First-principles data

Neutral antisite arsenic on the aluminum sublattice in AlAs3Ga4P2 (space group Imm2, no. 44) (supercell size: 50 atoms) was studied in M06-SX, where its theoretical widest gap in the density of states around EF equals 1.216 eV and its theoretical E_gap (HOMO-LUMO) equals 1.216 eV.
A titanium atom occupying a platinum lattice site in 1T-platinum disulphide (1 in every 9 substituted) was studied in DD-r2SCANH, where its theoretical widest gap in the density of states around EF equals 1.085 eV and its theoretical E_gap (HOMO-LUMO) equals 1.085 eV. When undoped PtS2 (P-3m1) is measured, the band gap is 0.95 eV (layer-type structure).
Within DFT (LDA), neutral interstitial scandium in N2Sc4Se3 (space group C2/m, no. 12) (supercell size: 27 atoms) is found to have a theoretical widest gap in the density of states around EF of 0.895 eV and a theoretical E_gap (HOMO-LUMO) of 0.000 eV.
delafossite CuGaO2 (space group R-3m) was studied in DFT-HSE06, where its theoretical widest gap in the density of states around EF equals 2.423 eV and its theoretical E_gap (HOMO-LUMO) equals 2.423 eV. When CuGaO2 (R-3m) is measured, the band gap is 2.55 eV (powder, optical absorption).